Calculated properties

Compound & Space group & Case & Theory & Remark & Result & measured \\
\hline
Ta2GaB & R3m, #160 & - & DFT (r2SCAN) & - & lowest zone-center optical phonon frequency (negative if imaginary) 108.9 1/cm & - \\
SrCuSeF & P4/nmm, #129 & -2% uniaxial strain along [110] & DFT (r2SCAN) & without LO-TO splitting & highest Γ-point phonon frequency 318 1/cm & - \\
BeZn2CdSeTe3 & Pm, #6 & at 4 GPa & DFT (PBEsol) & - & calculated min. direct gap 0.961 eV & - \\
wolframite-type InVO4 & P2/c & at 3 GPa & RS-DDH & - & calculated electronic band gap 3.15 eV & - \\
Ba2Bi3 & Immm, #71 & +1% biaxial strain in the (001) plane & DFT (r2SCAN) & - & unit cell dimension a 4.857 angstrom; lattice parameter b 8.061 angstrom; cell parameter along the c axis 10.21 angstrom; mass density 7.492 g/cm^3; average nearest-neighbor distance 3.473 angstrom; shortest Ba–X distance (X in the first shell) 3.691 angstrom & Ba2Bi3 (Immm): a = 4.819, b = 7.989, c = 9.982 Å (293 K, diffraction, on the paper's own axes) \\
10H-SiC & P3m1, #156 & at 16 GPa & hybrid DFT (HSE06) & - & cell volume per atom 9.7 Å³ per atom & SiC (P3m1) at ambient pressure: volume 10.34 Å³/atom (diffraction) \\
SnGe3Se3Te & Pm, #6 & -1.6% biaxial strain in the (001) plane & rVV10 & without LO-TO splitting & highest Γ-point phonon frequency 204 1/cm & - \\
InAl3AsSb3 & P3m1, #156 & - & hybrid DFT (HSE06) & - & calculated min. direct gap 0.272 eV & - \\